DFT results

| formula | space group | case | functional | remark | result | measured |
|---|---|---|---|---|---|---|
| Na4MgCr3O12 | I-4, tetragonal | - | r2SCAN | - | ΔH_f -2.09 eV atom⁻¹ | - |
| SnO | Pca21, orthorhombic | - | HSE06 | - | calculated E_g^dir 3.00 eV | SnO (P4/nmm): smallest direct gap = 2.27 eV |
| Ba2MgZnS4 | Cm, monoclinic | - | r²SCAN+rVV10 | - | cell volume per atom 25.2 Å³/atom | - |
| PbI2 | Pnma, orthorhombic | - | r²SCAN+rVV10 | - | lowest zone-centre optical mode frequency 12 cm^-1; highest phonon frequency at Γ with the non-analytical term correction 120 cm^-1; lowest principal static relative permittivity 12.50 | - |
| LiH2PO4 | Pna21, orthorhombic | - | HSE06 | - | calculated E_g^dir 7.55 eV | - |
| CsGaO2 | Cmmm, orthorhombic | - | r2SCAN | - | cell volume per atom 21.4 Å³/atom | - |
| GaTeCl | Pnnm | - | HSE06+D3 | - | cell volume per atom 27.8 Å³/atom | volume = 28.80 Å³/atom (diffraction) |
| Ca2InN | Cmcm | - | r²SCAN+rVV10, from the optical spectrum | - | intraband plasma frequency 2.84 eV | - |
| ZnGaBS4 | I-4 | - | HSE06 | - | net spin moment 0.00 μ_B/atom | - |
| Cs2NaSbCl6 double perovskite | Fm-3m | - | HSE06+D3 | - | net spin moment 0.00 μ_B/atom | - |
| LuBe2B6 | Immm, orthorhombic | - | a learned potential, quasi-harmonic to first order, on a structure that the potential relaxed and DFT didn't | - | mean linear thermal expansivity at 300 K calculated with a machine-learned force field (MLFF) 7.6 ppm/°C; average linear CTE (300–1000 K, MLIP) 10.1 ppm/°C; average Grüneisen parameter at 300 K from a machine-learning potential 1.28; (∂P/∂T)_V at 300 K from a machine-learned interatomic potential 3.91 MPa/K; axial thermal expansivity along a at T = 300 K using a machine-learned force field 7.0 ppm/°C; α_b (300 K, MLIP) 13.5 ppm/°C | - |
| monoclinic WO3 | P21/c, monoclinic | - | r2SCAN | without LO-TO splitting | highest-frequency Γ mode without LO–TO splitting 1075 cm^-1 | - |
| WMo3C4 | P-6m2, hexagonal | - | r2SCAN | - | D_calc 10.41 g/cc; E_hull (compound itself excluded from the hull) 2 meV per atom; density of states at the Fermi level 0.18 per eV per atom | - |
| Sr3Cd6Sb4P2 | C2/m, monoclinic | - | r²SCAN+rVV10 | - | cell volume per atom 28.0 Å³/atom | - |
| Pd5B2 | C2/c | - | r2SCAN | - | signed spin polarisation of the current (majority +, minority −) 0.0 %; minimum plasma frequency over all directions 3.80 eV; highest Drude plasma frequency along any direction 4.41 eV; ρλ product 15.5 10⁻¹⁶ Ω m²; resistivity times electron mean free path along the axis where the product is smallest 14.2 10⁻¹⁶ Ω m²; ρλ along the worst axis 18.9 10⁻¹⁶ Ω m² | - |
| Al3AsS3 | Pmm2, orthorhombic | gap: HSE06, wavelength: 589, thickness: 500 | r²SCAN with independent particles and HSE06's gap, at 589 nm | - | refractive index at 589 nm (for photon energies below the direct gap) 2.39; birefringence at 589 nm (if below the direct band gap) 0.017 | - |
| LiPdSn | Cmcm | - | a learned potential, Reuss's bound at 300 K, on a structure that the potential relaxed and DFT didn't | - | Reuss bulk modulus at 300 K from a machine-learning interatomic potential 81.9 GPa | - |
| RaBa3Nb4O14 | P21, monoclinic | - | r2SCAN | - | D_calc 6.07 g/cc; E_hull (compound itself excluded from the hull) 17 meV per atom; cohesive energy per atom 6.47 eV atom⁻¹ | - |
| ScNbC2 | R-3m, rhombohedral | - | r2SCAN | - | electrical resistivity at 300 K 25.3 μΩ·cm | - |
| CsHf2Se3F3 | P-3, trigonal | - | HSE06 | - | calculated E_g^dir 2.23 eV | - |
| YTeCl | Pmmn, orthorhombic | - | r²SCAN+rVV10 | - | net spin moment 0.00 μ_B/atom | - |
| InP | - | temperature: 300, bands: hse06, carriers: electrons, doping: 19 | phonons at Γ and the response to a field (r²SCAN) | - | zero-frequency dielectric constant ε(0) given to AMSET 12.7; effective POP energy 42 meV | - |
| RbBa2LuSi2O8 | C2/c, monoclinic | - | r²SCAN, quasi-harmonic to first order | - | α_V/3 at 300 K (r2SCAN) 11.5 ppm/°C; average linear thermal expansion coefficient from 300 to 1000 K calculated with r2SCAN 12.5 ppm/°C; average Grüneisen parameter at 300 K (r2SCAN) 1.48; (∂P/∂T)_V at 300 K (r2SCAN) 3.01 MPa/K | - |
| TlPbI3 | Cmcm, orthorhombic | - | r²SCAN+rVV10 | - | cell volume per atom 40.6 Å³/atom | volume = 40.81 Å³/atom (diffraction) |